{"compound": "Pt₃S₄Se₂", "space_group": "P3m1", "method": "MGGAC", "hole mass (harmonic mean over directions) [m_e]": 1.094}
{"compound": "ZnBaCO₃F₂", "space_group": "P6₃/m", "method": "r2SCAN meta-GGA", "volume [Å³ per atom]": 12.5, "measured": "volume 12.56 Å³/atom (diffraction)"}
{"compound": "CuAg₅", "space_group": "Pmmm", "method": "DFT-LDA", "density of states within about 0.2 eV of the Fermi level [states/eV per atom]": 0.253}
{"compound": "Au₂Rb₅CsBr₄", "space_group": "C2/m", "method": "r2SCAN+D4", "remark": "without LO-TO splitting", "highest zone-center phonon [cm⁻¹]": 93}
{"compound": "Li2MgIr3Ni3Ga3", "space_group": "Imm2", "method": "DFT (PBEsol)", "longitudinal speed of sound in a polycrystal [km/s]": 4.958, "transverse speed of sound in a polycrystal [km/s]": 2.630, "elastic Debye temperature [K]": 377.9}
{"compound": "SnCuAg₂", "space_group": "Pmmm", "method": "PET-OMat-S (machine-learned potential)", "shear modulus (Hill average) [GPa]": 17.80, "Young's modulus (Hill average) [GPa]": 49.72, "Poisson's ratio (Hill average)": 0.397, "longitudinal speed of sound in a polycrystal [km/s]": 3.357, "transverse speed of sound in a polycrystal [km/s]": 1.388, "elastic Debye temperature [K]": 178.8}
{"compound": "In3Ga2AlAs6", "space_group": "Pmm2", "method": "DFT (PBEsol)", "lowest optical phonon at the zone centre (negative if imaginary) [cm⁻¹]": 40.65, "mean lattice thermal conductivity at 300 K [W/(m K)]": 12.82, "mean lattice thermal conductivity at 300 K with a single isotope of each element [W/(m K)]": 12.86}
{"compound": "KCsSeF₆", "space_group": "P312", "method": "PET-MAD-S 1.6+D3(BJ) (machine-learned potential)", "lowest optical phonon at the zone centre (negative if imaginary) [cm⁻¹]": -59.52}
{"compound": "Li2MnSnSe4", "space_group": "I-4", "method": "SevenNet-l3i5 (machine-learned potential)", "volume [Å³ per atom]": 26.2}
{"compound": "Li₃Na₃TePo₂", "space_group": "Imm2", "method": "LC-ωPBE", "remark": "doubtful: it includes the strain energy of another functional's geometry", "energy of mixing from Na6TePo2 and Li6TePo2 in the Immm structure [meV/atom]": 50.07}
{"compound": "Sn₃S₄Se₂", "space_group": "P3m1", "method": "r2SCAN+rVV10", "electron effective mass [electron masses]": 0.40}
{"compound": "MnCd₂I₅Cl", "space_group": "Cm", "system": "+3% uniaxial strain along [100]", "method": "r2SCAN+rVV10", "lattice constant a [Å]": 7.348, "lattice constant b [Å]": 12.36, "lattice constant c [Å]": 6.770, "density [g/cm³]": 5.131, "mean distance to the nearest neighbour [Å]": 2.792, "shortest distance from Cd to its first shell of neighbours [Å]": 2.759}